DFT results

LDA run on WReS4 (P-6m2), at 6 GPa finished: N(E) within ~0.2 eV of EF = 0.553 states/eV per atom
PET-MAD-S 1.6 (machine-learned potential) run on cubic ordered AlSb0.25As0.75 (P-43m) (remark: without LO-TO splitting) finished: highest phonon wavenumber at q = 0 (without LO–TO splitting) = 379 cm⁻¹
EAM (force field) run on PtNiCu3 (R3m) finished: volume per atom = 12.1 A^3/atom
r2SCAN+D4 run on hexagonal GaBNAs (P-6m2), at a pressure of 0.5 GPa finished: computed direct band gap = 0.180 eV
HSE06@PBE run on tetragonal ordered In0.5Al0.5Sb (P-4m2) finished: computed direct band gap = 1.210 eV
vdW-DF run on LiNbCl6 (R-3), -0.8% uniaxial strain along [0001] finished: average electron effective mass = 1.84 m₀
PBEsol run on hexagonal Zr6BSnSi (P-62c) finished: volume per atom = 19.2 A^3/atom
LDA run on GaAsP2S6 (R3) finished: formation energy from the elements = -0.25 eV atom⁻¹
PBEsol run on SnPtSe4 (tin platinum selenide), ultrathin sheet finished: EA = 4.64 eV
PBE run on tetragonal CuAuSn intermetallic (I4/mmm), under biaxial strain of -3% in the (110) plane finished: N(E) within ~0.2 eV of EF = 0.314 states/eV per atom, ΔE vs. the undeformed cell = 15.17 meV/atom, mean biaxial stress (tension positive) = -4.053 GPa
PET-OMat-S (machine-learned potential) run on Ni2HgSn (P6mm) (remark: without LO-TO splitting) finished: highest phonon wavenumber at q = 0 (without LO–TO splitting) = 251 cm⁻¹
LDA run on tetragonal CrBr2 (chromium bromide) (P42/mnm), at a pressure of 3 GPa (remark: doubtful) finished: H − H(C2/m) = -0.720 meV/atom
PBEsol run on GaBP2 (R3m), +1% uniaxial strain along [0001] finished: avg. transverse strain εT = -0.181 %
PBEsol run on cristobalite-type BPO4 (I-4) finished: volume per atom = 10.6 A^3/atom; vs expt.: volume = 10.38 Å³/atom (diffraction)
PBEsol run on trigonal Ta4CN (P31m), under biaxial strain of +1% in the (0001) plane finished: volume per atom = 13.5 A^3/atom
PBE run on trigonal MgS (magnesium sulfide) (P3m1), under biaxial strain of +1% in the (0001) plane finished: static dielectric constant = 6.8; vs expt.: unstrained MgS (rock salt, Fm-3m): static permittivity = 11
LAK run on wilkmanite (Ni3Se4) (C2/m), +3% biaxial strain in the (010) plane finished: computed bandgap = 0.00 eV; vs expt.: unstrained Ni3Se4 (C2/m): band gap = 0 eV (metallic, no gap)
PBEsol run on tetragonal VCoNiSi6 (vanadium cobalt nickel silicide) (I4mm) finished: volume per atom = 13.4 A^3/atom
PBE run on HfN (P63/mmc), +3.6% uniaxial strain along [0001], other dimensions held finished: min. optical phonon freq. at Γ (imag. as negative) = 108.8 cm⁻¹
HSE06@PBE run on rhombohedral CdPtH6 (cadmium platinum hydride) (R-3), at a pressure of 6 GPa finished: computed bandgap = 2.09 eV
MACE-MPA-0 (machine-learned potential) run on orthorhombic CaCuOS (Pmmm) finished: volume per atom = 16.7 A^3/atom
HSE06 run on rhombohedral ordered Ga0.4Al0.6Sb (R3m) finished: computed direct band gap = 1.411 eV
rigid-ion Morse (force field) run on cubic ordered Ba0.5Ca0.5TiO3 (Fm-3m), +3% (110) biaxial strain, out-of-plane dimension fixed (remark: without LO-TO splitting) finished: highest phonon wavenumber at q = 0 (without LO–TO splitting) = 772 cm⁻¹
PBEsol run on Li2SbAsO6 (R-3), R-3 order with 100% unlike pairs (remark: doubtful) finished: orientationally averaged effective hole mass (harmonic average) = 3.268 m₀
HSE06@PBE run on rhombohedral ordered Al1.5Ga0.5S3 (R3), uniaxial strain ∥ [0001]: +1.5% finished: computed bandgap = 2.64 eV
LDA run on tetragonal Ca5OS4 (I4/mmm) finished: orientationally averaged effective hole mass (harmonic average) = 0.489 m₀
rev-vdW-DF2 run on NbSnS4 (P-3m1) finished: volume per atom = 21.0 A^3/atom
rev-vdW-DF2 run on ZrOS (P3m1) finished: VRH shear modulus G = 32.72 GPa, VRH-averaged elastic modulus E = 83.64 GPa, elastic tensor component C11 = 244.8 GPa, elastic tensor component C12 = 76.15 GPa, elastic tensor component C13 = 34.53 GPa
PET-OMat-S (machine-learned potential) run on rhombohedral Sc4InAl2N7 (scandium indium aluminum nitride) (R3m), uniaxial strain ∥ [1-100]: -0.75% finished: ΔE vs. the undeformed cell = 0.585 meV/atom, uniaxial stress σ (positive in tension) = -2.370 GPa
PBE0@PBE run on monoclinic Pb2MoO5 (lead molybdenum oxide) (C2/m) finished: computed bandgap = 4.66 eV; vs expt.: band gap = 4.25 eV (single crystal, optical absorption edge)
SevenNet-l3i5 (machine-learned potential) run on rhombohedral Mg2CaHgS4 (magnesium calcium mercury sulfide) (R3m) finished: min. optical phonon freq. at Γ (imag. as negative) = 37.94 cm⁻¹
PBE+D3(BJ) run on trigonal Se, under biaxial strain of -2% in the (11-20) plane (remark: without LO-TO splitting) finished: highest phonon wavenumber at q = 0 (without LO–TO splitting) = 209 cm⁻¹; vs expt.: unstrained Se (trigonal, P3121): highest zone-centre phonon = 237 cm⁻¹ (A1 Raman)